| compound | symmetry | case | functional | remark | result | experimental value |
|---|---|---|---|---|---|---|
| monoclinic Sb₂TeSe₂ | C2/m | - | PET-OMat-S+D3(BJ) (machine-learned potential) | - | cell volume per atom 28.2 Å^3/atom | Sb2TeSe2 (R3m): volume 28.79 Å³/atom (diffraction) |
| tetragonal MgScGa₆ | P4/mmm | Pb_Ga center (site 1 of 2), on 1 of 24 sublattice sites | r2SCAN meta-GGA | - | a 5.908 angstrom; lattice constant c 4.078 angstrom; mean distance between the dopant and its 12 nearest neighbours 3.047 angstrom; volume change per atom 3.021 % | - |
| AgAlTe2 | I-42d | Ti substituting for Al, 10% Ti | MGGAC | - | total magnetization of the cell 1.025 μB; highest spin moment of any atom 0.979 μB | - |
| hexagonal CaNi₄Ga₆ | P6̄m2 | - | PET-OMat-S (machine-learned potential) | - | cell volume per atom 15.2 Å^3/atom | - |
| hexagonal TiFe₆Sn₆ | P6/mmm | Sb_Sn center (site 1 of 3), on 1 of 18 sublattice sites | mBEEF | not the ground state | electronic DOS in a window of about ±0.4 eV centered on the Fermi energy 0.472 states/eV per atom; degree of spin polarisation around EF -27.31 %; total magnetization of the cell 46.3 μB; highest spin moment of any atom 2.582 μB | - |
| monoclinic Bi₃SbSe₃Te₃ | Cm | Pb_Bi center (site 2 of 3), on 1 of 9 sublattice sites | optPBE-vdW | doubtful: the moment doesn't fit the electron count, so bands are partly filled on this k-mesh | theoretical largest energy gap near the Fermi level 0.378 eV; theoretical gap between the highest occupied and lowest unoccupied levels 0.000 eV | - |
| orthorhombic Ca₇Sn₂GeN₂ | Cmmm | neutral Sn_Ca center (site 1 of 4), 24-atom cell, μi = μi(pure element) | PET-MAD-S 1.6 (machine-learned potential) | - | formation energy 1.42 eV | - |
| CdAs2 | I4122 | Mo substituting for Cd, 1 in 16 | rev-vdW-DF2 | doubtful: the moment doesn't fit the electron count, so bands are partly filled on this k-mesh | total magnetization of the cell 0.633 μB; highest spin moment of any atom 0.588 μB | - |